Calculated properties

crystal, symmetry, case, theory, remark, result, observed
FeCeO3, "R-3c, no. 167", -, PBEsol+SOC, doubtful, magnetic moment 0.38 μ_B/atom, -
MoNi3, Pmmn, +1.2% biaxial strain in the (010) plane, HSE06 hybrid DFT, -, density of states N(E) averaged over approximately E_F ± 0.2 eV 0.441 states/eV per atom; elastic strain energy 4.818 meV per atom; mean biaxial stress (tension positive) 5.436 GPa, -
C12H8O4S4, "C2221, no. 20", "(001) biaxial strain, ε = -2.4%", SevenNet-l3i5+D3(BJ) (machine-learned potential), -, elastic strain energy 2.751 meV per atom; mean biaxial stress (tension positive) -1.903 GPa, -
HfSiO4, "F-43m, no. 216", -, GW (G0W0 from PBE), -, calculated smallest valence-to-conduction band gap at the same k-point 7.060 eV, -
HZn2PSe5, "P-1, no. 2", -, GGA-PBEsol, -, calculated smallest valence-to-conduction band gap at the same k-point 1.734 eV, -
Ru5Rh3, "P2/m, no. 10", -, r2SCAN meta-GGA, -, cell parameter a 4.655 Å; b-axis lattice constant 2.676 Å; lattice constant c 8.897 Å; ρ_calc 12.39 g/cc; average distance from each atom to its closest neighbor 2.670 Å; angle β between the conventional lattice vectors a and c 100.1 degrees, -
Mg5Eu, "C2/m, no. 12", -, HSE06 hybrid DFT, -, mean atomic volume 26.6 Å^3/atom, Mg5Eu (P63/mmc): volume 28.07 Å³/atom (diffraction)
AgYTe2, "C2/m, no. 12", -, GGA-PBEsol, -, mean atomic volume 29.1 Å^3/atom, -
FeCuBr2I2, "P1, no. 1", "(010) in-plane biaxial strain of +2%, no out-of-plane cell relaxation", r2SCAN meta-GGA, -, m_e* 4.87 m_e, -
Co5Mo, "Cmmm, no. 65", -, r2SCAN meta-GGA, -, cell parameter a 3.522 Å; b-axis lattice constant 10.93 Å; lattice constant c 3.533 Å; ρ_calc 9.536 g/cc; average distance from each atom to its closest neighbor 2.465 Å; d_min(Mo–first shell) 2.494 Å, -
Pt2TaS3Se3, "Cm, no. 8", -, r²SCAN+D3(BJ), -, calculated band gap 0.00 eV, -
MgSnSe2, "Pmc21, no. 26", -, GGA-PBEsol, -, enthalpy of formation -0.71 eV per atom, -
AgCuBa2Sb2, "P-6m2, no. 187", uniaxially strained by +1% along [11-20], B3PW91, -, calculated smallest valence-to-conduction band gap at the same k-point 1.314 eV, -
In2ZnCu2Se5, "Cm, no. 8", lattice parameters set to Cu2CdIn2Se5 values, r²SCAN+D3(BJ)-ATM, -, calculated band gap 0.00 eV, -
Pt3CoW2Ti2Si8, "C2/m, no. 12", under an applied pressure of 4 GPa, GGA-PBEsol, -, maximum first-shell bond length around platinum 2.518 Å; relative change in volume ΔV/V_0 -2.107 %, -
WScLaO6, "P312, no. 149", -, GAM, -, direction-averaged hole mass m_h (harmonic mean) 2.631 m_e, -
Sn3In2Pd3, "R-3m, no. 166", under an applied pressure of 10 GPa, MS-PBEl, -, density of states N(E) averaged over approximately E_F ± 0.2 eV 0.354 states/eV per atom, -
hexagonal diamond Si, P63/mmc, +2.25% shear strain between [11-20] and [0001], r2SCAN meta-GGA, -, direction-averaged hole mass m_h (harmonic mean) 0.269 m_e; elastic strain energy 1.706 meV per atom; τ 1.205 GPa, unstrained Si (phase not stated): hole mass 0.16 m_e (smallest effective mass)
PbCdNa2O4, "P2/m, no. 10", -, TPSSh, -, calculated band gap 1.50 eV, -
ordered Ga0.375Al0.625As, "Cm, no. 8", "Cm ordering, 58% unlike pairs", DFT-LDA, doubtful: it includes the strain energy of another functional's geometry, energy per atom referenced to the Cm-ordered phase with 50% unlike pairs 0.439 meV per atom, -
Sr2CdH6, P-3m1, on the lattice of Sr2MgH6, DFT-LDA, -, calculated smallest valence-to-conduction band gap at the same k-point 1.101 eV, -
CoIr2Mo, "Ama2, no. 40", "+3% uniaxial deformation along [100], cell otherwise fixed", r2SCAN meta-GGA, -, density of states N(E) averaged over approximately E_F ± 0.2 eV 0.552 states/eV per atom; spin polarisation in the vicinity of the Fermi level 1.92 %; largest single-site spin moment (m_max) 1.660 μB; elastic strain energy 20.63 meV per atom; longitudinal stress in uniaxial tension (+) or compression (−) 15.65 GPa, -
Ni3PdSc4, "R-3m, no. 166", "(0001) biaxial strain, ε = -3%", MACE-MPA-0 (machine-learned potential), -, elastic strain energy 15.16 meV per atom; mean biaxial stress (tension positive) -4.990 GPa, -
Fe3PtNi4, C2/m, -4.5% biaxial strain in the (010) plane, EAM (force field), -, mean atomic volume 10.9 Å^3/atom, -
Fe5Co2Pd, I-4m2, +1.5% biaxial strain in the (001) plane, EAM (force field), -, elastic strain energy 2.824 meV per atom; mean biaxial stress (tension positive) 2.554 GPa, -
Au2AgK2FrSb2, "C2/m, no. 12", -, GGA-PBEsol, -, enthalpy of formation -0.39 eV per atom, -
HgRh3La2, "R-3m, no. 166", -, r2SCAN meta-GGA, -, density of states N(E) averaged over approximately E_F ± 0.2 eV 0.645 states/eV per atom; modulus of rigidity (Hill average) 35.52 GPa; aggregate Young's modulus Y (VRH) 97.05 GPa; second-order elastic constant C11 169.8 GPa; second-order elastic constant C12 69.39 GPa; second-order elastic constant C13 106.3 GPa, -
MoCl6, "P-31m, no. 162", under an applied pressure of 0.5 GPa, GW (G0W0 from r²SCAN), -, calculated band gap 2.39 eV, -
Al2TeS4, C2/m, +3% shear strain between [010] and [100], DSH, -, calculated smallest valence-to-conduction band gap at the same k-point 3.108 eV, -
Ga4NP2As, "Pmm2, no. 25", lattice parameters set to Al4NP2As values, DFT-LDA, -, calculated band gap 0.29 eV, -
In3PtZr4, "P4/mmm, no. 123", -, optPBE-vdW, -, mean atomic volume 21.4 Å^3/atom, -
PtPdCe4N4, "Cmmm, no. 65", -, r2SCAN meta-GGA, -, enthalpy of formation -1.49 eV per atom, -